First-principles data

When NbPt (Pm-3m) is calculated with PBEsol, the atomic volume is 16.5 Å3/atom.
We ran HSE06+D3(BJ) on Mg1 S4 Sc2 (R3̄m) and found that its theoretical VBM–CBM gap is 2.71 eV. Experimentally, Mg1 S4 Sc2 (Fd-3m) has a band gap of 3.0 eV (powder, 300 K, optical).